Calculated properties

With PBEsol, we obtain for Sn3Si5 in R3m a volume of 25 Å³ per atom. Calculations on HfZrO4 in I-4m2 (at 7.5 GPa) with PBEsol yield a volume of 13 Å³ per atom. With r2SCAN, we obtain for In5P4Sb in I-4 a volume of 27 Å³ per atom. With MS-PBEl, we obtain for RuAl5 in P2/m a volume of 15 Å³ per atom. With r2SCAN+D3(BJ), we obtain for HfZr2Se3Te3 in P31m a volume of 28 Å³ per atom. With r2SCAN, we obtain for cubic InN a volume of 16 Å³ per atom. In experiments on InN (P63mc), the volume is 15.39 Å³/atom (diffraction). Calculations on Cs2NaAsCl6 in Fm-3m with PBEsol yield a volume of 28 Å³ per atom. Calculations on Mn5As in Cmmm with r2SCAN (remark: doubtful: it relaxed to a cell whose proportions differ from the given one's by over 8%) yield a volume of 15 Å³ per atom.